Compound  Symmetry  Case  Functional  Remark  Result  measured
orthorhombic Ga3 La2 Ni1  Pmm2  -  HSE  without LO-TO splitting  ω_max(Γ) 213 cm⁻¹  -
tetragonal Cs2 H4 Mg1  I4/mmm  +2.4% (100) biaxial strain, out-of-plane dimension fixed  LDA (VWN)  -  calculated VBM–CBM gap 2.56 eV  -
monoclinic Al1 Ga1 O2 S2 Zn1  C2  (001) plane strained biaxially by +2%  GGA-PBEsol  -  lowest optical-branch frequency at the BZ center (negative for an imaginary mode) 102.8 cm⁻¹  -
ZrCu2In  Fm-3m  at 2 GPa  DFT-LDA  -  calculated VBM–CBM gap 0.00 eV  -
SrCuTeF  P4/nmm  +2.4% uniaxial strain along [100]  r²SCAN  -  static εr 13.0  -
tetragonal In2 N4 Si1 Zn1  I4̄2m  -  r2SCAN+D3(BJ)  -  static εr 11.2  -
monoclinic O4 Sb1 Sc1  C2/m  -  r²SCAN  doubtful  hole effective mass (harmonic mean over directions) 4.389 m₀  -
orthorhombic Cd4 S1 Se4 Zn1  Imm2  -  r2SCAN+D4  -  electron band mass 0.11 m₀  -
Ta4Ti2C3  P31m  -  SevenNet-l3i5 (machine-learned potential)  doubtful: the cell is unstable against strain in DFT  VRH shear modulus G 85.75 GPa; Hill-averaged Young's modulus 225.9 GPa; single-crystal elastic constant C11 326.7 GPa; single-crystal elastic constant C12 119.9 GPa; single-crystal elastic constant C13 147.3 GPa; single-crystal elastic constant C33 379.3 GPa  -
tetragonal Ga4 Hf1 V2  I4/mmm  -  r²SCAN  -  electron-phonon resistivity at 300 K 40.2 μΩ cm  -
Ba2FeWO6  Fm-3m  -  v2-sregTM  -  density of electronic states g(E) within roughly 0.2 eV on either side of the Fermi level 0.257 states/eV per atom; spin polarization near the Fermi level -100 %; highest spin moment of any atom 3.709 μ_B  Ba2FeWO6 (I4/m): ordered moment 3.49 μB (for Fe, 10 K, neutron powder diffraction)
monoclinic C2 F4 Lu3 Y1  Cm  -  LC-ωPBE  -  calculated VBM–CBM gap 6.51 eV  -
trigonal As1 Ga3 P2  P3m1  -2.25% (0001) biaxial strain, out-of-plane dimension fixed  WC  -  E_strain 14.57 meV/atom; average in-plane stress (tensile positive) -5.083 GPa  -
MgHf2C  R3m  -  MS-B86bl  -  density of electronic states g(E) within roughly 0.2 eV on either side of the Fermi level 0.581 states/eV per atom; mean magnitude of the group velocity on the Fermi surface 3.427 10⁵ m/s; structural energy difference relative to the P63/mmc form 6.41 meV/atom  -
hcp iron  -  +1.5% (112̄0) biaxial strain, out-of-plane dimension fixed  GGA-PBEsol  -  density of electronic states g(E) within roughly 0.2 eV on either side of the Fermi level 1.258 states/eV per atom; mean magnitude of the group velocity on the Fermi surface 3.624 10⁵ m/s; E_strain 10.26 meV/atom; average in-plane stress (tensile positive) 11.04 GPa  -
tetragonal Ca2 La1 Rh1 Sr1  P4/mmm  -  MS-B86bl  -  average volume per atom 38.3 A^3/atom  -
trigonal Al2 Ge1 Mn2  P3̄m1  -  BEEF-vdW  -  average volume per atom 15.1 A^3/atom  -
rhombohedral Pb8 S3 Se4 Te1  R3m  -  PET-MAD-S 1.6 (machine-learned potential)  -  formation energy from the elements -0.66 eV/atom  -
tetragonal Li1 Rh2 Si2  P4/mbm  in the unit cell of Rh₂PdSi₂  GGA-PBEsol  -  electronic mean free path at room temperature 8.504 nm  -
tetragonal Hg1 S1 Se4 Zn4  I4̄m2  -  DFT-LDA  doubtful: it includes the strain energy of another functional's geometry  formation energy from the elements -0.58 eV/atom  -
orthorhombic Al1 In1 Sb2  Pmmn  -  GGA-PBEsol  -  average volume per atom 24.6 A^3/atom  -
Sn2S3  R-3m  -  HSE  -  calculated VBM–CBM gap 0.00 eV  Sn2S3 (Pnma): band gap 1.14 eV (powder, optical measurement)
RuAl  P4mm  on the lattice of AgAl  HSE  -  calculated VBM–CBM gap 0.00 eV  unstrained RuAl (Pm-3m): band gap 0 eV (metallic, no gap)
Mg3HgS4  P-43m  +3% biaxial strain in the (110) plane, other dimensions held  GGA-PBEsol  -  lowest optical-branch frequency at the BZ center (negative for an imaginary mode) 57.48 cm⁻¹; direction-averaged optical dielectric constant 5.180; long-wavelength refractive index n∞ averaged over polarisation directions 2.276  -